Calculated properties

1. ordered GaP0.5As0.5 [P3m1]: GFN1-xTB (tight binding) K0 63 GPa
2. GaAlAs2 [P3m1]: r2SCAN elastic tensor component C33 163.3 GPa, elastic tensor component C44 36.71 GPa, νH 0.246, empirically predicted hardness HV 6.825 GPa, longitudinal wave speed cL in a polycrystal 5.474 km/s, transverse acoustic velocity vT in polycrystalline form 3.175 km/s
3. Ge5HfN8 [Pm]: r2SCAN (remark: doubtful: it includes the strain energy of another functional's geometry) formation energy from the elements -0.35 eV/atom
4. CuAl [Pm-3m]: PBE volume per atom 13.4 Å3/atom [experimental value: CuAl (C2/m): volume = 14.03 Å³/atom (diffraction)]
5. ZnPb3O4 [P4mm]: PBE+D3(BJ) lattice parameter a 4.018 Å, c 9.101 Å, ρ_calc 8.487 g cm⁻³, mean nearest-neighbour (NN) spacing 2.226 Å, shortest O–neighbor distance in the first coordination shell 2.041 Å, d_max from O to its first coordination shell 2.355 Å
6. Zn3S2Se [P3m1], +1.5% biaxial strain in the (0001) plane: PBE computed band gap Eg 1.30 eV
7. WSn2S6, 2D form: PBE formation energy from the elements -0.18 eV/atom
8. Sn2CGe [P-4m2], at 6 GPa: LDA volume per atom 19.4 Å3/atom
9. TaMoSe2Te2 [P3m1]: rev-vdW-DF2 volume per atom 23.7 Å3/atom
10. LaYAl2S6 [R32]: PBEsol (remark: without LO-TO splitting) highest phonon wavenumber at q = 0 (without LO–TO splitting) 394 1/cm
11. calcite-type gallium borate: r2SCAN computed minimum direct band gap 4.386 eV
12. MgMn2Se3 [Cmcm], +1.5% biaxial strain in the (001) plane: PBEsol magnetic moment 0.00 μB/atom
13. Ti2C [Fd-3m], +1% biaxial strain in the (001) plane, other dimensions held: PBEsol mean nearest-neighbour (NN) spacing 2.093 Å, shortest Ti–neighbor distance in the first coordination shell 2.093 Å, d_max from Ti to its first coordination shell 2.100 Å
14. lonsdaleite (carbon), at 8 GPa: LDA hole effective mass mh* harmonically averaged over directions 0.462 m0 [experimental value: C (diamond, Fd-3m) at ambient pressure: hole mass = 0.75 m_e (298 K)]
15. calcium titanate (CaTiO3) [R3m]: PBE formation energy from the elements -3.07 eV/atom [experimental value: CaTiO3 (perovskite, Pnma): formation enthalpy = -1658.5 kJ/mol (298 K)]
16. CoAgSi2 [Pmc21], -2% isotropic strain within the (100) plane: PBEsol d_max from Co to its first coordination shell 2.396 Å, out-of-plane strain normal to (100) 2.960 %
17. titanium carbide (TiC) [P63mc]: RPBE volume per atom 12.2 Å3/atom [experimental value: TiC (Fm-3m): volume = 10.13 Å³/atom (diffraction)]
18. TiPdSi2 [P21/m]: PBEsol volume per atom 14.7 Å3/atom
19. ordered MgS0.5Se0.5 [P-4m2], biaxially strained by +2% in the (001) plane, cell otherwise fixed: PBEsol ε(0) 7.3
20. Mg2Cu [P6222], uniaxial strain ∥ [1-100]: -2%: PBEsol mean density of states in a window of roughly ±0.4 eV centred on EF 0.331 states/eV per atom, strain energy per atom 1.790 meV per atom, uniaxial stress (tension positive) -1.472 GPa
21. lead selenide (PbSe) [Cmcm]: GFN1-xTB (tight binding) (remark: doubtful: it relaxed to a cell whose proportions differ from the given one's by over 8%) volume per atom 26.0 Å3/atom [experimental value: PbSe (Fm-3m): volume = 28.67 Å³/atom (298 K, diffraction)]
22. NbZrCrN3 [P3m1]: MACE-MPA-0 (machine-learned potential) K0 257 GPa
23. cubic perovskite cesium strontium bromide: CHGNet 0.3.0 (machine-learned potential) K0 13 GPa
24. AuAlS2 [P63/mmc]: SevenNet-0 (machine-learned potential) VRH shear modulus G 25.15 GPa, polycrystalline Young's modulus (Hill) 66.17 GPa, elastic tensor component C11 86.55 GPa, elastic tensor component C12 22.59 GPa, elastic tensor component C13 33.27 GPa, elastic tensor component C33 249.4 GPa
25. cubic cesium silver indium chloride, at 1 GPa: PBE (remark: doubtful) mean high-frequency relative permittivity 3.745, polarization-averaged long-wavelength refractive index 1.935
26. Li3Fe3NbO8 [R-3m], uniaxial strain ∥ [0001]: -1.5%: PET-OMat-S (machine-learned potential) volume per atom 10.5 Å3/atom
27. cadmium metastannate (CdSnO3) [Pca21]: MACE-MPA-0 (machine-learned potential) lowest zone-center optical phonon frequency (negative if imaginary) 76.81 1/cm
28. Zr2W3Ti3Si8 [Pmm2]: PBE d_max from Si to its first coordination shell 3.136 Å
29. orthorhombic SiS2 [Ibam], at 2 GPa: revPBE+D3(BJ) electron effective mass m* 0.72 m0
30. theta-alumina, +2% isotropic strain within the (001) plane: PET-OMAD-S+D3(BJ) (machine-learned potential) lowest zone-center optical phonon frequency (negative if imaginary) 186.5 1/cm
31. LiNaTa2O6 [P4/mmm]: LAK (remark: doubtful: it includes the strain energy of another functional's geometry) formation energy from the elements -2.93 eV/atom
32. ordered Mg0.5Zn0.5O [P-4m2], -2% isotropic strain within the (001) plane: rigid-ion Morse (force field) strain energy per atom 2.327 meV per atom, mean biaxial stress (tension positive) -1.649 GPa